Calculated properties

[HSE06@PBE] Hf3ZrO8 in Amm2, +3.38% shear strain between [010] and [100]: calculated E_g^dir = 6.264 eV
[DFT-PBE] magnesium titanate (MgTiO3) in R3m: calculated E_g^dir = 3.261 eV [measured: MgTiO3 (geikielite, R-3): band gap = 3.7 eV]
[GFN1-xTB (tight binding)] TiMoS4 in P-6m2, biaxial ε_∥ = -1.5%, (0001) plane (remark: doubtful: it relaxed to a cell whose proportions differ from the given one's by over 8%): calculated E_g^dir = 0.532 eV
[RPBE] M'-yttrium tantalate in P2/c, initial structure: P2/c: calculated E_g^dir = 4.537 eV [measured: YTaO4 (C2/c): band gap = 5.0 eV (transmittance)]
[DFT-PBE] zirconium disulfide (ZrS2), nanosheet: calculated E_g^dir = 1.664 eV
[DFT-PBE] strontium lanthanum gallate (SrLaGaO4) in I4mm: calculated E_g^dir = 3.608 eV
[HSE06@PBE] K2Li3GaO4 in P21/c: calculated E_g^dir = 5.097 eV
[PBE+D4] ordered AlP0.25As0.5Sb0.25 in Pmm2: calculated E_g^dir = 0.835 eV